We ran GGA-PBE on HfSiC2 (space group P3m1) and found that its electron effective mass is 0.34 m₀.
We ran WC on Zr2N2S (space group P-3m1) and found that its electron effective mass is 0.42 m₀.
When zinc-blende ZnS (space group F-43m) (under an applied pressure of 12 GPa) is calculated with AM05, the electron effective mass is 0.20 m₀. As measured, ZnS (cubic, F-43m) at ambient pressure has an electron mass of 0.34 m_e.
When ScGaAlN3 (scandium gallium aluminum nitride) (space group I4mm) is calculated with WC (remark: doubtful), the electron effective mass is 0.25 m₀.
We ran GGA-PBEsol on Zn2SeTe (space group P-4m2) (+2% strain applied along the [001] axis) and found that its electron effective mass is 0.08 m₀.
We ran optB86b-vdW on α-B (space group R-3m) (remark: doubtful) and found that its electron effective mass is 1.92 m₀. As measured, B (β-rhombohedral, R-3m) has an electron mass of 4.5 m_e.
When Li8TeO3 (space group Pm-3m) is calculated with r²SCAN, the electron effective mass is 0.56 m₀.
When InB3N4 (space group P-43m) is calculated with GGA-PBE, the electron effective mass is 0.88 m₀.
When BGaP2 (space group P-4m2) is calculated with GGA-PBE, the electron effective mass is 0.26 m₀.
We ran GGA-PBEsol on wurtzite zinc(II) oxide and found that its electron effective mass is 0.14 m₀. Experimentally, it has an electron mass of 0.24 mₑ.
We ran GGA-PBEsol on CaMg2Bi2 intermetallic (space group P-3m1) (under an applied pressure of 1 GPa) (remark: doubtful) and found that its electron effective mass is 0.05 m₀.
When hexagonal Li3Sb (space group P63/mmc) is calculated with TASK, the electron effective mass is 0.29 m₀.
When GeC (space group R-3m) (-1.2% uniaxial strain along [0001]) is calculated with PBE+D3, the electron effective mass is 0.31 m₀.
When PbNb2O6 (lead metaniobate) (space group P-31m) is calculated with r²SCAN, the electron effective mass is 1.09 m₀.
When SnSi5 (tin silicide) (space group I-4m2) is calculated with GGA-PBE, the electron effective mass is 0.29 m₀.
We ran GFN1-xTB (tight binding) on beta-silicon carbide (-3% strain along [001], no Poisson relaxation) (remark: doubtful: the result may have an error that comes from the set-up or the analysis) and found that its electron effective mass is 0.43 m₀. Experimentally, unstrained SiC (zincblende, F-43m) has an electron mass of 0.31 m_e.